First-principles data

As measured, Y5Ge4 (Pnma) has a volume of 24.04 Å³/atom (298 K, diffraction). According to r2SCAN+D3(BJ)-ATM, Y5Ge4 (C2/m) has a cell volume per atom of 23.5 Å^3/atom.

According to r²SCAN, a neutral Ni-on-Co antisite defect (NiCo) (next to 4 Co, 4 Mn and 4 Ni) in Mn2Co3Ni3 (P4mm) (cell size N_atoms = 32) has a mean radial shift ⟨Δr⟩ of the defect's first neighbours (negative if inward) of -0.011 angstrom and a maximum change in position of a host atom of 0.032 angstrom.

According to PBEsol+D3, NdP(001) (Fm-3m) (thickness t = 5.8 Å) has a theoretical band gap Eg of 0.00 eV.

According to GGA-PBEsol, InGaNAs(010) (Cm) (thickness t = 5.5 Å) has an electron affinity χ of 4.43 eV.

According to r²SCAN, the (010) surface of WCo5Pt6 (Cmmm) (5.7 Å film) has a γ_surf of 2.21 J/m^2.

At the HSE level, Cu replacing Rh (CuRh) in L12 TiRh3 (dopant: Cu, 16.7%) shows an electronic density of states near the Fermi level (within about 0.4 eV) of 0.558 states/eV per atom.

According to GGA-PBEsol, MoP (P6_3/mmc) (with +1% equibiaxial strain applied parallel to (0001)) has a unit cell dimension a of 3.225 angstrom and a lattice parameter c of 6.362 angstrom.

According to GGA-PBEsol, a neutral vacant Al site (VAl) (site 2 of 2) in WRu4Al3 (I4/mmm) (cell size N_atoms = 32) has an electronic density of states near the Fermi level (within about 0.4 eV) of 0.557 states/eV per atom.

At the MACE-MPA-0 (machine-learned potential) level, the (110) surface of TiMnRhCo (F-43m) (4.2 Å film) shows a γ_surf of 1.80 J/m^2.

At the DFT-LDA level, a neutral Br vacancy (site 1 of 3) in CsGaBr4 (Pnma) (24-atom cell) shows a theoretical width of the largest electronic gap close to EF of 1.416 eV and a theoretical energy separation between the highest filled and lowest empty states of 0.318 eV.

At the r2SCAN+D3(BJ)-ATM level, PdCuZn2 (P4/mmm) shows an electronic density of states near the Fermi level (within about 0.4 eV) of 0.309 states/eV per atom.

According to HISS, a neutral vacant Te site (Va(Te)) (next to 1 V and 2 Zr) in a sheet of Zr2VTe6 (cell size N_atoms = 27) (remark: doubtful) has a total spin moment ms of the cell of 5.993 μB.